Calculated properties

When MgI2 (P-3m1) is measured, the volume is 34.18 Å³/atom (150 K, diffraction). At the DFT-LDA level, CdI2-type MgI2 [P-3m1] shows an average volume per atom of 31.5 Å³ per atom.

Experiment gives TiO2 (I41/amd) a volume of 11.35 Å³/atom (298 K, diffraction). At the DFT (r2SCAN) level, TiO$_{2}$ (anatase) shows an average volume per atom of 11.4 Å³ per atom.

At the DFT (PBE) level, LuInGaAlO$_{6}$ [Cm] shows an average volume per atom of 11.9 Å³ per atom.

According to PET-OMAD-S (machine-learned potential), In$_{4}$GaSb$_{5}$ [Imm2] has an average volume per atom of 33.3 Å³ per atom.

In the lab, CrB4 (Immm) shows a volume of 7.45 Å³/atom (diffraction). According to DFT (PBEsol), oP10-CrB$_{4}$ has an average volume per atom of 7.2 Å³ per atom.

At the DFT (PBE) level, Zr$_{4}$TiC$_{5}$ [C2/m] shows an average volume per atom of 12.5 Å³ per atom.

According to DFT (PBE), TaNbO$_{5}$ [Amm2] has an average volume per atom of 14.1 Å³ per atom.

Experimentally, CaF2 (Fm-3m) has a volume of 13.50 Å³/atom (100 K, diffraction). According to DFT (PBE), PbCl2-type CaF$_{2}$ has an average volume per atom of 13.1 Å³ per atom.

At the PET-MAD-S 1.6 (machine-learned potential) level, InGaAsSb [Cm] shows an average volume per atom of 28.7 Å³ per atom.

According to r2SCAN+D3(BJ), luzonite AlGa3As4 [P-43m] has an average volume per atom of 22.6 Å³ per atom.

At the DFT (PBE) level, ScNbO$_{4}$ [I4$_{1}$/a] shows an average volume per atom of 11.2 Å³ per atom.

According to PBE+D3(BJ), WMoSe3Te [P2/m] has an average volume per atom of 20.9 Å³ per atom.

Measurements on Pd (Fm-3m) find a volume of 14.75 Å³/atom (diffraction). According to EAM (force field), face-centered cubic Pd has an average volume per atom of 14.7 Å³ per atom.

At the MACE-MPA-0 (machine-learned potential) level, Ba$_{2}$ZrTiO$_{6}$ [Fm$\bar{3}$m] shows an average volume per atom of 14.2 Å³ per atom.

According to DFT (PBEsol), WSnSe$_{4}$ [Imma] has an average volume per atom of 25.4 Å³ per atom.

According to DFT (PBEsol), InAlPAs [Cc] has an average volume per atom of 24.0 Å³ per atom.

At the DFT (PBE) level, LiNiO$_{2}$ [I4$_{1}$/amd] shows an average volume per atom of 8.4 Å³ per atom.

As measured, CdF2 (Fm-3m) has a volume of 13.03 Å³/atom (diffraction). At the DFT (PBE) level, cubic CdF$_{2}$ shows an average volume per atom of 13.7 Å³ per atom.

At the DFT (PBE) level, Ga$_{3}$AlN$_{4}$ [Pmc2$_{1}$] shows an average volume per atom of 11.5 Å³ per atom.

Measurements on BaZrO3 (Pm-3m) find a volume of 14.73 Å³/atom (diffraction). According to SevenNet-l3i5 (machine-learned potential), BaZrO$_{3}$ [Imma] has an average volume per atom of 15.4 Å³ per atom.

Experiment gives FePt (P4/mmm) a volume of 13.70 Å³/atom (diffraction). According to PET-OMat-S (machine-learned potential), FePt [R$\bar{3}$m] has an average volume per atom of 13.4 Å³ per atom.

At the PET-MAD-S 1.6 (machine-learned potential) level, KCuS$_{2}$ [Cmcm] shows an average volume per atom of 29.2 Å³ per atom.

According to PET-OMAD-S+D3(BJ) (machine-learned potential), Bi$_{8}$Te$_{3}$Se$_{3}$ [C2/m] has an average volume per atom of 29.8 Å³ per atom.

According to DFT (PBEsol), ZrWC$_{2}$ [P$\bar{6}$m2] has an average volume per atom of 11.6 Å³ per atom.